Formula; Symmetry; System; Functional; Remark; Result; measured
tetragonal Sr2HfSnO6; I4/m; (001) biaxial strain, ε = -1.5%; GGA-PBEsol; -; "energy relative to the unstrained cell 6.048 meV/atom; mean in-plane stress, positive in tension -4.657 GPa"; -
hexagonal TiNbN2; P-6m2; -; LDA; doubtful: it includes the strain energy of another functional's geometry; formation energy -1.84 eV per atom; -
spinel LiTi2O4; Fd-3m; (001) biaxial strain, ε = -1.5%; RPBE; -; calculated band gap 0.00 eV; -
cubic lanthanum aluminate; -; uniaxially strained by -0.8% along [111]; PET-OMat-S (machine-learned potential); -; volume 11.0 Å³ per atom; unstrained LaAlO3 (Pm-3m): volume = 11.11 Å³/atom (diffraction)
tetragonal ScNbO4 (scandium niobate); P-4m2; -; GW (G₀W₀@PBE); -; calculated smallest direct gap 3.277 eV; ScNbO4 (monoclinic wolframite-type, P2/c): band gap = 4.8 eV (powder, UV-vis diffuse reflectance)
trigonal Li2SbOF5; P3_1; -; SevenNet-l3i5+D3(BJ) (machine-learned potential); -; "elastic constant C44 37.23 GPa; Poisson's ratio (Hill average) 0.237; longitudinal speed of sound in a polycrystal 4.886 km/s; transverse speed of sound in a polycrystal 2.870 km/s; elastic Debye temperature 426.5 K"; -
monoclinic MgZn2O3; Cm; (001) biaxial strain, ε = +1.5%; rigid-ion Morse (force field); -; volume 11.9 Å³ per atom; -
MgZnCl4; Cmmm; -; PBEsol+D3(BJ); -; electron effective mass 0.37 electron masses; -
YSc2InN4; I-4m2; +1.6% uniaxial strain along [110]; GGA-PBEsol; -; "hole mass (harmonic mean over directions) 0.375 m_e; energy relative to the unstrained cell 2.877 meV/atom; uniaxial stress, positive in tension 4.771 GPa"; -
In5AlN3As3; Cm; +2.25% uniaxial strain along [010], other dimensions held; GGA-PBE; -; "density of states within about 0.4 eV of the Fermi level 0.063 states/eV per atom; energy relative to the unstrained cell 3.567 meV/atom; uniaxial stress, positive in tension 2.575 GPa"; -
trigonal Mg2PBr; P3m1; -; GGA-PBE; -; electron effective mass 0.21 electron masses; -
tetragonal TaPtAl2; I4/mmm; -; GGA-PBE; -; volume 15.9 Å³ per atom; -
orthorhombic ordered Cu3Al0.5Ga0.5; Pmm2; -; SevenNet-l3i5 (machine-learned potential); -; "shear modulus (Hill average) 31.94 GPa; Young's modulus (Hill average) 88.76 GPa"; -
orthorhombic Cd2ZnTe3; Imm2; uniaxially strained by -0.75% along [001]; GGA-PBEsol; -; volume 31.9 Å³ per atom; -
cubic NiAs (nickel arsenide); F-43m; -; revPBE; doubtful; mean Fermi velocity 6.127 10⁵ m/s; -
EuV6Sn6; P6/mmm; -; PBE+U; -; "lattice constant a 5.542 Å; lattice constant c 9.333 Å"; -